First-principles data

[PBEsol] SrPdCu2 (R-3m) (remark: without LO-TO splitting): highest phonon wavenumber at q = 0 (without LO–TO splitting) = 229 1/cm
[PET-MAD-S 1.6 (machine-learned potential)] Sc3ZnAl2 (P4/mmm) (remark: without LO-TO splitting): highest phonon wavenumber at q = 0 (without LO–TO splitting) = 291 1/cm
[PET-OMat-S (machine-learned potential)] BaAu2SnSe4 (I222) (remark: without LO-TO splitting): highest phonon wavenumber at q = 0 (without LO–TO splitting) = 218 1/cm
[r2SCAN] LaCuSe2 (R-3m) (remark: without LO-TO splitting): highest phonon wavenumber at q = 0 (without LO–TO splitting) = 318 1/cm
[PBEsol] Ba2LaSbO6 (Fm-3m), lattice fixed to that of Ba2HoSbO6 (remark: without LO-TO splitting): highest phonon wavenumber at q = 0 (without LO–TO splitting) = 831 1/cm
[r2SCAN] PbCd5Te6 (R3) (remark: without LO-TO splitting): highest phonon wavenumber at q = 0 (without LO–TO splitting) = 149 1/cm
[PBEsol] BiSeO (I4/mmm), at p = 6 GPa (remark: without LO-TO splitting): highest phonon wavenumber at q = 0 (without LO–TO splitting) = 415 1/cm
[PBEsol] LaAg2GeSi (I4mm) (remark: without LO-TO splitting): highest phonon wavenumber at q = 0 (without LO–TO splitting) = 357 1/cm
[r2SCAN] Sr3Ga2SnSi (Imm2), +2.25% shear strain between [001] and [100] (remark: without LO-TO splitting): highest phonon wavenumber at q = 0 (without LO–TO splitting) = 270 1/cm
[PBEsol] IrCu2Al4 (Cmmm) (remark: without LO-TO splitting): highest phonon wavenumber at q = 0 (without LO–TO splitting) = 389 1/cm
[PET-OMat-S (machine-learned potential)] TiCo2Ge (Fm-3m), +2% biaxial strain in the (110) plane, other dimensions held (remark: without LO-TO splitting): highest phonon wavenumber at q = 0 (without LO–TO splitting) = 236 1/cm
[r2SCAN] 3C-silicon carbide, under biaxial strain of +0.5% in the (110) plane (remark: without LO-TO splitting): highest phonon wavenumber at q = 0 (without LO–TO splitting) = 795 1/cm; vs lab value: unstrained SiC (3C (zinc blende), F-43m): highest zone-centre phonon 797.5 cm⁻¹ (292 K, FTIR reflectance)